Computed values

Task: estimate the rev-vdW-DF2 result for AlBAs2 [No. 35].
Answer: average DOS within approximately ±0.2 eV of the Fermi level 0.087 states/eV per atom

Q: What does DFT-PBE give for LaErPAs [No. 160] (+1.5% uniaxial deformation along [0001]) (remark: doubtful)?
A: The average DOS within approximately ±0.2 eV of the Fermi level is 0.875 states/eV per atom and the spin polarization near EF is -65.58 %.

Task: estimate the DFT (LDA) result for Co4InGa [P-6m2].
Answer: average DOS within approximately ±0.2 eV of the Fermi level 1.717 states/eV per atom, spin polarization near EF -60.24 % and highest spin magnetic moment among all atomic sites 1.177 Bohr magnetons

Q: What does WC give for CuSbTe2 [No. 160] (6 GPa)?
A: The average DOS within approximately ±0.2 eV of the Fermi level is 0.539 states/eV per atom and the average Fermi velocity is 6.900 10⁵ m/s.

Q: What does DFT (r2SCAN) give for Y3Ti3Al2C2 [No. 99] (under biaxial strain of +4.5% in the (100) plane, other dimensions fixed)?
A: The average DOS within approximately ±0.2 eV of the Fermi level is 0.784 states/eV per atom.

Task: estimate the rev-vdW-DF2 result for HfOs [Pm-3m].
Answer: average DOS within approximately ±0.2 eV of the Fermi level 0.140 states/eV per atom

Q: What does DFT-PBE give for Cs2ZrPAs [No. 71]?
A: The average DOS within approximately ±0.2 eV of the Fermi level is 1.140 states/eV per atom.

Task: estimate the DFT (r2SCAN) result for B2 CoAl [No. 221].
Answer: average DOS within approximately ±0.2 eV of the Fermi level 0.386 states/eV per atom

Task: estimate the DFT (r2SCAN) result for AgInSn2 [No. 187] (-3% uniaxial deformation along [11-20], cell otherwise fixed).
Answer: average DOS within approximately ±0.2 eV of the Fermi level 0.416 states/eV per atom, E(ε) − E(0) 5.202 meV/atom and longitudinal stress in uniaxial tension (+) or compression (−) -2.006 GPa

Task: estimate the r²SCAN+SOC result for LaRu3Si2 [No. 191] (-3% uniaxial deformation along [0001]) (remark: doubtful: it relaxed to a cell whose proportions differ from the given one's by over 8%).
Answer: average DOS within approximately ±0.2 eV of the Fermi level 0.309 states/eV per atom, E(ε) − E(0) 12.86 meV/atom and longitudinal stress in uniaxial tension (+) or compression (−) -8.269 GPa

Q: What does DFT-PBEsol give for AlCu [No. 166]?
A: The average DOS within approximately ±0.2 eV of the Fermi level is 0.343 states/eV per atom.

Q: What does DFT (LDA) give for ReB4 [No. 71] (+2.25% equibiaxial strain in (010))?
A: The average DOS within approximately ±0.2 eV of the Fermi level is 0.223 states/eV per atom.

Q: What does rev-vdW-DF2 give for ScGe2GaTe5 [No. 156] (in the unit cell of ScGe2SbTe5)?
A: The average DOS within approximately ±0.2 eV of the Fermi level is 0.388 states/eV per atom.

Task: estimate the DFT (r2SCAN) result for LaB6 [No. 221].
Answer: average DOS within approximately ±0.2 eV of the Fermi level 0.114 states/eV per atom

Q: What does r²SCAN+SOC give for TiWCN [No. 160]?
A: The average DOS within approximately ±0.2 eV of the Fermi level is 0.319 states/eV per atom and the average Fermi velocity is 6.258 10⁵ m/s.

Q: What does DFT (r2SCAN) give for a nanosheet of CuScAsCl?
A: The average DOS within approximately ±0.2 eV of the Fermi level is 0.933 states/eV per atom.

Task: estimate the DFT-PBEsol result for HfTaVSi6 [P2].
Answer: average DOS within approximately ±0.2 eV of the Fermi level 0.268 states/eV per atom

Q: What does vdW-DF-cx give for Hf3ZrC2N2 [No. 6] (+0.5% uniaxial deformation along [001])?
A: The average DOS within approximately ±0.2 eV of the Fermi level is 0.247 states/eV per atom.

Task: estimate the DFT-PBE result for HfVO4 [No. 166].
Answer: average DOS within approximately ±0.2 eV of the Fermi level 0.485 states/eV per atom, spin polarization near EF 100 % and highest spin magnetic moment among all atomic sites 1.050 Bohr magnetons

Task: estimate the DFT-PBEsol result for a nanosheet of ZrSeTe (isotropic in-plane strain of -1.5%).
Answer: average DOS within approximately ±0.2 eV of the Fermi level 0.312 states/eV per atom, E(ε) − E(0) 3.253 meV/atom and avg. in-plane σ2D (tension > 0) -0.703 N/m

In experiments on unstrained FeTe (P4/nmm), the ordered moment is 2 μB (for Fe, approximate value, slight excess Fe, neutron diffraction).
Task: estimate the DFT (r2SCAN) result for hexagonal FeTe [No. 194] (+0.5% uniaxial deformation along [0001]).
Answer: average DOS within approximately ±0.2 eV of the Fermi level 0.828 states/eV per atom, average Fermi velocity 3.385 10⁵ m/s, spin polarization near EF -37.70 % and highest spin magnetic moment among all atomic sites 2.218 Bohr magnetons

Q: What does DFT (LDA) give for IrPt2NiSi4 [Pm] (-3% biaxial strain in the (100) plane)?
A: The average DOS within approximately ±0.2 eV of the Fermi level is 0.239 states/eV per atom, the E(ε) − E(0) is 27.48 meV/atom and the half-trace of the in-plane stress tensor (compression negative) is -10.82 GPa.

Q: What does DFT-PBEsol give for LaCu2 [P6/mmm]?
A: The average DOS within approximately ±0.2 eV of the Fermi level is 0.616 states/eV per atom and the average Fermi velocity is 5.380 10⁵ m/s.

Task: estimate the DFT-PBE result for TiWSi4 [No. 38].
Answer: average DOS within approximately ±0.2 eV of the Fermi level 0.561 states/eV per atom

Task: estimate the DFT-PBEsol result for Ru2NiSi6 [No. 71].
Answer: average DOS within approximately ±0.2 eV of the Fermi level 0.352 states/eV per atom

Q: What does WC give for AgInBi [No. 44] (-2% uniaxial deformation along [010])?
A: The average DOS within approximately ±0.2 eV of the Fermi level is 0.436 states/eV per atom and the average Fermi velocity is 9.269 10⁵ m/s.

Task: estimate the DFT-PBEsol result for LuCo3Ag2 [No. 191].
Answer: average DOS within approximately ±0.2 eV of the Fermi level 0.869 states/eV per atom, spin polarization near EF -55.15 % and highest spin magnetic moment among all atomic sites 1.502 Bohr magnetons

Task: estimate the DFT (LDA) result for Pb2GeSn [No. 156].
Answer: average DOS within approximately ±0.2 eV of the Fermi level 0.379 states/eV per atom

Q: What does DFT-PBEsol give for Cu4In [No. 187] (in the unit cell of Ag4In)?
A: The average DOS within approximately ±0.2 eV of the Fermi level is 0.390 states/eV per atom.

Measurements on LaCo5 (P6/mmm) find an ordered moment of 1.6 μB (for Co, 293 K, time-of-flight neutron powder diffraction).
Q: What does WC give for CaCu5-type LaCo5?
A: The average DOS within approximately ±0.2 eV of the Fermi level is 1.658 states/eV per atom, the spin polarization near EF is -79.93 % and the highest spin magnetic moment among all atomic sites is 1.468 Bohr magnetons.

Task: estimate the rev-vdW-DF2 result for NbMoRu6 [No. 123] (+1% equibiaxial strain in (001)).
Answer: average DOS within approximately ±0.2 eV of the Fermi level 1.069 states/eV per atom, E(ε) − E(0) 3.642 meV/atom and half-trace of the in-plane stress tensor (compression negative) 3.960 GPa

Task: estimate the PBE+D3(BJ) result for Zn4SbAs [P4mm].
Answer: average DOS within approximately ±0.2 eV of the Fermi level 0.351 states/eV per atom